{"formula": "NaAsSe2", "sg": "R-3m", "xc": "r²SCAN", "shear modulus (Hill average) [GPa]": 29.63, "Young's modulus (Hill average) [GPa]": 73.01, "elastic constant C11 [GPa]": 99.12, "elastic constant C12 [GPa]": 22.59, "elastic constant C13 [GPa]": 25.22}
{"formula": "K2ZrMoO6", "sg": "P4/mmm", "xc": "PET-OMat-S (machine-learned potential)", "shear modulus (Hill average) [GPa]": 92.40, "Young's modulus (Hill average) [GPa]": 227.1, "elastic constant C11 [GPa]": 336.4, "elastic constant C12 [GPa]": 58.09, "elastic constant C13 [GPa]": 56.06, "elastic constant C33 [GPa]": 253.9}
{"formula": "TiVWGe6", "sg": "P2", "xc": "MACE-MPA-0 (machine-learned potential)", "shear modulus (Hill average) [GPa]": 103.9, "Young's modulus (Hill average) [GPa]": 255.4}
{"formula": "GaSb", "sg": "F-43m", "case": "on the lattice of InSb", "xc": "PBE", "remark": "doubtful", "shear modulus (Hill average) [GPa]": 18.74, "Young's modulus (Hill average) [GPa]": 38.91, "elastic constant C11 [GPa]": 36.39, "elastic constant C12 [GPa]": 2.87, "elastic constant C44 [GPa]": 20.19, "Poisson's ratio (Hill average)": 0.038, "experiment": "unstrained GaSb (phase not stated): shear modulus = 34.2 GPa (isotropic average); unstrained GaSb (sphalerite, F-43m): Young's modulus = 76 GPa, Poisson's ratio = 0.3"}
{"formula": "HgF2", "sg": "Fm-3m", "xc": "revPBE+D3", "shear modulus (Hill average) [GPa]": 26.71, "Young's modulus (Hill average) [GPa]": 74.57, "highest zone-centre vibration of the computed cell [cm⁻¹]": 390.9, "Poisson's ratio (Hill average)": 0.396, "longitudinal speed of sound in a polycrystal [km/s]": 4.094, "transverse speed of sound in a polycrystal [km/s]": 1.701}
{"formula": "NiClI", "sg": "R3m", "xc": "PBE+D3(BJ)", "shear modulus (Hill average) [GPa]": 14.87, "Young's modulus (Hill average) [GPa]": 37.76, "elastic constant C11 [GPa]": 79.55, "elastic constant C12 [GPa]": 23.54, "elastic constant C13 [GPa]": 9.81, "elastic constant C33 [GPa]": 31.17}
{"formula": "Ni4ZnPb", "sg": "P-6m2", "xc": "PET-OMat-S (machine-learned potential)", "shear modulus (Hill average) [GPa]": 27.51, "Young's modulus (Hill average) [GPa]": 77.35, "elastic constant C11 [GPa]": 206.1, "elastic constant C12 [GPa]": 156.9, "elastic constant C13 [GPa]": 64.37, "elastic constant C33 [GPa]": 251.9}
{"formula": "InGaAl2N4", "sg": "P-42m", "xc": "PBEsol", "shear modulus (Hill average) [GPa]": 92.78, "Young's modulus (Hill average) [GPa]": 237.4, "elastic constant C11 [GPa]": 254.4, "elastic constant C12 [GPa]": 143.1, "elastic constant C13 [GPa]": 143.8}
{"formula": "Ti", "sg": "Fm-3m", "xc": "PET-OMat-S (machine-learned potential)", "shear modulus (Hill average) [GPa]": 34.29, "Young's modulus (Hill average) [GPa]": 90.72, "elastic constant C11 [GPa]": 116.0, "elastic constant C12 [GPa]": 70.09, "elastic constant C44 [GPa]": 44.87, "experiment": "Ti (P63/mmc): Young's modulus = 110 GPa (annealed); Ti (α (hcp), P63/mmc): shear modulus = 45.6 GPa (293 K)"}
{"formula": "Lu2In2AlGaN6", "sg": "Pm", "xc": "MACE-MPA-0+D3(BJ) (machine-learned potential)", "shear modulus (Hill average) [GPa]": 108.6, "Young's modulus (Hill average) [GPa]": 276.9, "Poisson's ratio (Hill average)": 0.275, "longitudinal speed of sound in a polycrystal [km/s]": 6.151, "transverse speed of sound in a polycrystal [km/s]": 3.425, "elastic Debye temperature [K]": 505.0}
{"formula": "GaB2As3", "sg": "P3m1", "case": "on the lattice of AlB2As3", "xc": "SevenNet-l3i5 (machine-learned potential)", "shear modulus (Hill average) [GPa]": 40.72, "Young's modulus (Hill average) [GPa]": 103.6, "elastic constant C11 [GPa]": 120.1, "elastic constant C12 [GPa]": 32.90, "elastic constant C13 [GPa]": 53.45, "elastic constant C33 [GPa]": 183.4}
{"formula": "Sc4AlN5", "sg": "R-3m", "xc": "PET-MAD-S 1.6 (machine-learned potential)", "shear modulus (Hill average) [GPa]": 163.8, "Young's modulus (Hill average) [GPa]": 390.0, "elastic constant C11 [GPa]": 435.4, "elastic constant C12 [GPa]": 110.4, "elastic constant C13 [GPa]": 84.43, "elastic constant C33 [GPa]": 461.6}
{"formula": "Mg2SbBr", "sg": "R3m", "xc": "PBE+D3(BJ)", "remark": "doubtful", "shear modulus (Hill average) [GPa]": 5.68, "Young's modulus (Hill average) [GPa]": 15.78, "elastic constant C11 [GPa]": 51.70, "elastic constant C12 [GPa]": 38.11, "elastic constant C13 [GPa]": 13.43, "elastic constant C33 [GPa]": 20.34}
{"formula": "MgGeN2", "sg": "P3m1", "xc": "LDA", "shear modulus (Hill average) [GPa]": 78.48, "Young's modulus (Hill average) [GPa]": 199.3, "elastic constant C11 [GPa]": 266.9, "elastic constant C12 [GPa]": 100.2, "elastic constant C13 [GPa]": 65.36}
{"formula": "Co3Pd5Ni2", "sg": "P3m1", "xc": "EAM (force field)", "shear modulus (Hill average) [GPa]": 53.49, "Young's modulus (Hill average) [GPa]": 145.2, "elastic constant C11 [GPa]": 258.7, "elastic constant C12 [GPa]": 152.3, "elastic constant C13 [GPa]": 112.8, "elastic constant C33 [GPa]": 254.5}
{"formula": "MnFe4Pd5", "sg": "P2/m", "xc": "MACE-MPA-0 (machine-learned potential)", "shear modulus (Hill average) [GPa]": 67.91, "Young's modulus (Hill average) [GPa]": 178.5}
{"formula": "Sc3InN4", "sg": "Pm-3m", "xc": "r²SCAN", "shear modulus (Hill average) [GPa]": 143.9, "Young's modulus (Hill average) [GPa]": 350.1, "elastic constant C11 [GPa]": 370.5, "elastic constant C12 [GPa]": 123.3, "elastic constant C44 [GPa]": 159.4}
{"formula": "InGa3Te4", "sg": "P3m1", "case": "on the lattice of InGa3Se4", "xc": "PBE+D3(BJ)", "remark": "doubtful", "shear modulus (Hill average) [GPa]": 28.68, "Young's modulus (Hill average) [GPa]": 75.75, "elastic constant C11 [GPa]": 112.0, "elastic constant C12 [GPa]": 53.60, "elastic constant C13 [GPa]": 46.25, "elastic constant C33 [GPa]": 117.5}
{"formula": "GaAlN2", "sg": "P3m1", "xc": "PBEsol", "shear modulus (Hill average) [GPa]": 112.9, "Young's modulus (Hill average) [GPa]": 284.2, "elastic constant C11 [GPa]": 363.3, "elastic constant C12 [GPa]": 132.6, "elastic constant C13 [GPa]": 97.82}
{"formula": "rocksalt KBr", "xc": "PBEsol", "shear modulus (Hill average) [GPa]": 8.19, "Young's modulus (Hill average) [GPa]": 20.90, "elastic constant C11 [GPa]": 36.97, "elastic constant C12 [GPa]": 4.80, "elastic constant C44 [GPa]": 5.03, "experiment": "shear modulus = 7.85 GPa, Young's modulus = 27 GPa, C11 = 34.68 GPa (NaCl type, single crystal, 298 K, adiabatic), C12 = 5.8 GPa (NaCl type, single crystal, 298 K, adiabatic), C44 = 5.05 GPa (single crystal, 293 K, ultrasonic)"}
{"formula": "PbSe", "sg": "P6_3/mmc", "xc": "GFN1-xTB (tight binding)", "shear modulus (Hill average) [GPa]": 39.27, "Young's modulus (Hill average) [GPa]": 103.3, "energy relative to the rocksalt structure [meV/atom]": 44.67, "Poisson's ratio (Hill average)": 0.315, "longitudinal speed of sound in a polycrystal [km/s]": 4.002, "transverse speed of sound in a polycrystal [km/s]": 2.081, "experiment": "PbSe (Fm-3m): shear modulus = 25.3 GPa (300 K, ultrasonic pulse-echo), Young's modulus = 65.2 GPa (300 K, ultrasonic pulse-echo), Poisson's ratio = 0.27 (polycrystal, PECS sintered), transverse speed of sound = 1750 m/s (300 K, ultrasonic pulse-echo); PbSe (NaCl type, Fm-3m): longitudinal speed of sound = 3220 m/s, or 3.22 km/s"}
{"formula": "vacancy-ordered double perovskite Cs2SnI6", "xc": "r2SCAN+SOC", "shear modulus (Hill average) [GPa]": 5.37, "Young's modulus (Hill average) [GPa]": 13.68, "elastic constant C11 [GPa]": 14.64, "elastic constant C12 [GPa]": 7.79, "elastic constant C44 [GPa]": 7.26, "Poisson's ratio (Hill average)": 0.274}
{"formula": "fcc Al", "xc": "EAM (force field)", "shear modulus (Hill average) [GPa]": 29.43, "Young's modulus (Hill average) [GPa]": 78.43, "elastic constant C11 [GPa]": 112.7, "elastic constant C12 [GPa]": 60.74, "elastic constant C44 [GPa]": 32.00, "experiment": "shear modulus = 27 GPa (291 K), Young's modulus = 69 GPa (bulk), C11 = 106.8 GPa (fcc, 298 K), C12 = 61.3 GPa (fcc), C44 = 28 GPa (fcc, single crystal, 298 K)"}
{"formula": "TiV3O6", "sg": "R3", "xc": "PET-OMat-S (machine-learned potential)", "shear modulus (Hill average) [GPa]": 67.28, "Young's modulus (Hill average) [GPa]": 180.3, "elastic constant C11 [GPa]": 288.8, "elastic constant C12 [GPa]": 155.4, "elastic constant C13 [GPa]": 137.8, "elastic constant C33 [GPa]": 259.0}